{"formula": "RuAl2", "sg": "I4/mmm", "case": "(100) surface, 12.5 Å film", "xc": "hybrid DFT (HSE06)", "vacuum work function [eV]": 4.15}
{"formula": "La", "sg": "I4/mmm", "case": "Sr at a substitutional site (Sr_La), 1 in 36", "xc": "DFT-PBEsol", "density of states within about 0.4 eV of the Fermi energy [states/eV per atom]": 1.571}
{"formula": "TiMo3CN", "sg": "Imm2", "case": "(010) surface, 6.4 Å film", "xc": "DFT-PBE", "density of states within about 0.2 eV of the Fermi energy [states/eV per atom]": 0.646}
{"formula": "LuLaPt2Bi2", "sg": "R3m", "xc": "r²SCAN+rVV10", "density of states within about 0.4 eV of the Fermi energy [states/eV per atom]": 0.076}
{"formula": "Ta2Nb2CN3(010) slab", "sg": "C2/m", "case": "7.5 Å film", "xc": "DFT-PBEsol", "mean distance to the closest neighbouring atom [angstrom]": 2.089, "slab thickness d between the centres of the outermost atoms [angstrom]": 6.007, "minimum interatomic distance [angstrom]": 1.998}
{"formula": "fluorite-type BaCl2(110) slab", "case": "7.7 Å film", "xc": "HSEsol", "theoretical VBM–CBM gap [eV]": 5.71}
{"formula": "Cd6SSe3Te2", "sg": "P3m1", "case": "P substituting for Te (site 2 of 2), 1 in 6", "xc": "AM05", "remark": "doubtful: it includes the strain energy of another functional's geometry", "energy of substitution [eV]": 1.27}
{"formula": "NiFe(11-20) slab", "sg": "R-3m", "case": "3.7 Å film", "xc": "DFT-PBEsol", "spin polarization near EF [%]": -66.68, "largest atomic spin magnetic moment [μ_B]": 2.870}
{"formula": "Cs2BrI", "sg": "P4/mmm", "case": "(110) surface, 6.2 Å film", "xc": "HSE06@PBE", "electron affinity χ [eV]": 1.27}
{"formula": "layered Li2MnO3", "sg": "C2/m", "case": "P substituting for O (site 2 of 2), 1 in 18", "xc": "r²SCAN+rVV10", "theoretical largest spacing between adjacent energy levels near the Fermi level [eV]": 0.846, "theoretical E_LUMO − E_HOMO [eV]": 0.846, "observed": "undoped Li2MnO3 (C2/m): optical gap 2.03 eV (roughly, at an unstated temperature, from the optical absorption edge)"}
{"formula": "Re3Ni(0001) slab", "sg": "P63/mmc", "case": "4.4 Å film", "xc": "DFT-PBE", "vacuum work function [eV]": 5.12}
{"formula": "Mg2SnS3", "sg": "Immm", "case": "neutral S vacancy (site 2 of 2), 30-atom cell", "xc": "DFT (r2SCAN)", "average nearest-neighbor outward relaxation at the defect site [angstrom]": -0.078, "maximum host-atom displacement [angstrom]": 0.462}
{"formula": "TaNbC2(11-20) slab", "sg": "P-6m2", "case": "9.1 Å film", "xc": "DFT (r2SCAN)", "vacuum work function [eV]": 3.93}
{"formula": "L11 NiCu(10-10) slab", "case": "4.3 Å film", "xc": "DFT-PBEsol", "magnetization M [Bohr magnetons per atom]": 0.24}
{"formula": "Pd2GeSi", "sg": "Pmc21", "case": "(010) surface, 12.6 Å film", "xc": "DFT (r2SCAN)", "remark": "doubtful", "density of states within about 0.2 eV of the Fermi energy [states/eV per atom]": 0.371}
{"formula": "Li4NH", "case": "film with its surfaces parallel to the (001) planes, about 10 Å thick, with Ag for the outermost Li", "xc": "DFT (r2SCAN)", "theoretical VBM–CBM gap [eV]": 1.42}